Simulation summary

Calculations on NaBiS2 in R-3m (+2.25% biaxial strain in the (0001) plane) with GGA-PBE yield a volume per atom of 25.1 A^3/atom. With PET-OMAD-S (machine-learned potential), we obtain for orthorhombic Ag6AlSb in No. 25 a volume per atom of 17.4 A^3/atom. Calculations on cubic W3Mo in No. 221 with EAM (force field) yield a volume per atom of 17.4 A^3/atom. Calculations on PbAu2ZrSe4 in Imm2 with GGA-PBE yield a volume per atom of 27.1 A^3/atom. With r2SCAN+D3(BJ), we obtain for InB3N3As in Pmm2 a volume per atom of 12.9 A^3/atom. With GGA-PBE, we obtain for C14 Ti2Ni3Si a volume per atom of 12.6 A^3/atom. With rigid-ion Morse (force field), we obtain for tetragonal BaSrTi2O6 in No. 107 (ε_biax = +1.2% in the (001) plane) (remark: doubtful) a volume per atom of 12.6 A^3/atom. Calculations on rhombohedral LiBiF6 in No. 148 with GGA-PBE (remark: doubtful) yield a volume per atom of 14.8 A^3/atom. As measured, it has a volume of 13.55 Å³/atom (diffraction).